monoclinic SnCu$_{3}$P$_{7}$ (P2$_{1}$/m), temperature: 300; r²SCAN; r2SCAN BTE lattice thermal conductivity along c at 300 K: 2.66 W/(m·K)
cubic SnPo (Fm-3m), (2 1 1) surface plane; r2SCAN+rVV10; surface energy γ: 0.43 J/m2
spinel MnFe2O4 (Fd-3m), temperature: 300, grain: 50; Boltzmann equation in r2SCAN+U (remark: without scattering by spins); orientation-averaged phonon thermal conductivity at T = 300 K from r²SCAN+U Boltzmann transport calculations: 17.48 W/(m·K); lowest directional κ$_{L}$ at 300 K (r2SCAN+U, phonon BTE): 17.48 W/(m·K); ratio of maximum to minimum directional lattice thermal conductivity at 300 K from the Boltzmann transport equation with r2SCAN+U: 1.00; average lattice thermal conductivity at 300 K for a grain size of 50 nm (r2SCAN+U): 6.2 W/(m·K)
trigonal Mg$_{2}$Sb$_{3}$B$_{4}$F$_{25}$ (P3); DD-r2SCANH with spin-orbit coupling; calculated electronic band gap: 9.47 eV
kesterite ZnCu$_{2}$SiTe$_{4}$; r2SCAN+rVV10; ΔH$_{f}$: -0.21 eV/atom
La2AcPo3 (P-3m1); r²SCAN; redness minus yellowness (a* − b*): 27
rhombohedral PbSb$_{2}$Te$_{4}$ (R-3m); rev-vdW-DF2; magnetic moment: 0.00 Bohr magnetons per atom
SrTi2SnO6 (R32); r²SCAN; density: 5.54 g/cm3; cohesive energy: 6.05 eV/atom
monoclinic Si$_{4}$N$_{5}$ (C2/m); r²SCAN; ΔH$_{f}$: -1.15 eV/atom
ZnSb2 (Pna21); strained cells' stresses (r2SCAN+rVV10); longitudinal elastic constant supplied to AMSET: 80 GPa
rhombohedral nickel stannate (NiSnO$_{3}$) (R3c), temperature: 300; Boltzmann equation in r2SCAN+U (remark: without scattering by spins); average lattice thermal conductivity at 300 K (r2SCAN+U): 20.0 W/(m·K); lowest directional κ$_{L}$ at 300 K (r2SCAN+U, phonon BTE): 18.85 W/(m·K); ratio of maximum to minimum directional lattice thermal conductivity at 300 K from the Boltzmann transport equation with r2SCAN+U: 1.18
Bi3Mg2Sb3O14 (P1); r2SCAN with the gap of HSE06, with independent particles; film extinction coefficient at 193 nm: 0.94; optical constant n of the film at a wavelength of 193 nm: 2.70
cubic Zn$_{3}$Li$_{2}$O$_{4}$ (I-43m); r²SCAN; ΔH$_{f}$: -1.74 eV/atom
rhombohedral SnZrSe$_{3}$ (R-3); r2SCAN+rVV10; density: 5.41 g/cm3; formation energy with respect to competing phases: 99 meV/atom; cohesive energy: 4.55 eV/atom
monoclinic yttrium dititanate (Y$_{2}$Ti$_{2}$O$_{7}$) (P2$_{1}$); r2SCAN, of the electrons alone, at long wavelengths; n$_{max}$ − n$_{min}$: 0.094; optical index n: 2.222; vs lab value: Y2Ti2O7 (Fd-3m): refractive index = 2.34 (quoted bulk value)
Fe2P-type palladium silicide; r2SCAN, from the Fermi surface; average Drude plasma frequency: 4.45 eV; vs lab value: plasma energy = 2.8 eV (Drude fit to optical constants)
tetragonal TiGe$_{2}$O$_{6}$ (P4$_{2}$/mnm); r²SCAN; shear modulus: 137 GPa; Young's modulus of elasticity: 347 GPa
tetragonal Zn$_{2}$CdHgS$_{4}$ (I-42m), (1 0 2) surface plane; r²SCAN; surface energy γ: 0.41 J/m2
tetragonal AgCuMg$_{2}$Sb$_{2}$ (I-4c2), temperature: 300; Boltzmann equation in the hybrid HSE06; mode-averaged phonon linewidth normalized by frequency at 300 K with the HSE06 hybrid functional: 4.2 %; relative coherence contribution to the lattice thermal conductivity at 300 K (HSE06): 26 %
tetragonal Be$_{3}$AgCu$_{5}$Co (P4mm); r²SCAN; magnetic moment: 0.00 Bohr magnetons per atom
CrMo7Te16 (P-6m2); r2SCAN+rVV10; volume: 25.8 A^3/atom
Pd5Cd2In2 (I4/mmm), (110) surface; r²SCAN; E$_{vac}$ − E$_{F}$: 4.55 eV
alarsite (aluminium arsenate); HSE06; calculated electronic band gap: 6.28 eV
CdMnO2 (I-42d), temperature: 300, grain: 50; Boltzmann equation in PET-OMat, on a structure that the potential relaxed and DFT didn't; relative coherence contribution to the lattice thermal conductivity at 300 K (BTE, machine-learned potential): 1.63 %; fractional four-phonon scattering rate Γ$_{4}$/Γ$_{tot}$ of heat-carrying phonons at 300 K from the Boltzmann transport equation (BTE) using an ML interatomic potential: 14.5 %; cutoff MFP giving half of the total lattice thermal conductivity at 300 K by the BTE with a machine-learned force field: 81.9 nm; κ$_{L}$ along a at 300 K (MLIP, BTE): 12.27 W/(m·K); bb component of the lattice thermal conductivity tensor at 300 K (BTE with MLIP force constants): 12.27 W/(m·K); lattice contribution to the c-axis thermal conductivity at 300 K from Boltzmann transport theory with a machine learning potential (MLP): 11.98 W/(m·K)